r2SCAN+D3(BJ) run on WSSe in #160, biaxial ε_∥ = +1.5%, (0001) plane finished: lowest optical phonon at the zone centre (negative if imaginary) = 203.1 cm⁻¹
r2SCAN run on MnHg2MgTe4 in #115 (remark: not the ground state; without LO-TO splitting) finished: top optical phonon = 264 cm⁻¹
r2SCAN run on RuLaBa2O6 in #148, -2% axial strain in the [11-20] direction (remark: not the ground state) finished: net moment = 0.30 μB per atom
r2SCAN run on β-PbO2, +2.4% (100) biaxial strain, out-of-plane dimension fixed finished: calculated band gap = 0.00 eV [measured: unstrained PbO2 (β, P42/mnm): optical gap 1.7 eV]
r2SCAN run on La4O in #221, biaxial ε_∥ = -2.4%, (110) plane (remark: without LO-TO splitting) finished: top optical phonon = 289 cm⁻¹
HSE06 run on ZnAlCu2Mg8 in #89 finished: density of states within about 0.4 eV of the Fermi level = 0.316 states/eV per atom, highest zone-centre vibration of the computed cell = 296.3 cm⁻¹, energy of mixing from Mg4CuZn and Mg4CuAl in the I422 structure = 1.060 meV/atom
HSE06 run on Zn3PtSn8 in Pm-3m (remark: without LO-TO splitting) finished: top optical phonon = 150 cm⁻¹
PBEsol run on Bi2Se2Te in Immm (remark: without LO-TO splitting) finished: top optical phonon = 143 cm⁻¹ [measured: Bi2Se2Te (rhombohedral tetradymite-type, R-3m): highest zone-centre phonon 159 cm⁻¹ (300 K, polarised micro-Raman)]